Simulation summary

crystal; space group; system; experiment; theory; remark; result
SnGe; F-43m; -; -; GFN1-xTB (tight binding); -; compression modulus 65 GPa
rock-salt HfC; -; -; -; GGA-PBEsol; -; volume per atom 12.2 Å³/atom
CsLaAl2Ge2; Pmm2; -; -; SevenNet-0 (machine-learned potential); without LO-TO splitting; ω_max(Γ) 316 1/cm
ZnSnSbBi; R3m; -; -; GGA-PBE; -; "density of electronic states g(E) within roughly 0.2 eV on either side of the Fermi level 0.498 states/eV per atom; avg. Fermi velocity v_F 8.411 10⁵ m/s"
Sr2ScTaO6; C2/c; +0.5% equibiaxial strain in (001); -; MACE-MPA-0 (machine-learned potential); -; wavenumber of the lowest-lying optical phonon at the Brillouin zone centre (negative if imaginary) -65.58 1/cm
MnTaSe2Te2; P-6m2; -; -; rVV10; not the ground state; "unit cell dimension a 3.580 Å; lattice constant c 13.22 Å; ρ 7.345 g/cc; mean NN distance 2.669 Å"
ordered PbS0.75Te0.25; Cm; -; -; LDA; doubtful; formation enthalpy -0.43 eV atom⁻¹
TlAuNP; R3m; under 3 GPa; -; r²SCAN+D3(BJ); doubtful; avg. Fermi velocity v_F 5.509 10⁵ m/s
Bi2O2Se; R3m; using the Bi2O2Te cell parameters; -; rev-vdW-DF2; -; "mean NN distance 2.544 Å; avg. NN distance at the Se site (3 neighbors) 2.831 Å"
YbMg2; P6_3/mmc; -; volume 28.33 Å³/atom (diffraction); r²SCAN; -; volume per atom 27.6 Å³/atom
GaS; P-6m2; -; GaS (β, P63/mmc): highest zone-centre phonon 360.6 cm⁻¹ (single crystal, 298 K, A1g, highest Raman-active mode, Raman scattering); CHGNet 0.3.0+D3(BJ) (machine-learned potential); without LO-TO splitting; ω_max(Γ) 298 1/cm
Ru3NiCuAl3; Amm2; -; -; RPBE; doubtful: it includes the strain energy of another functional's geometry; formation enthalpy -0.39 eV atom⁻¹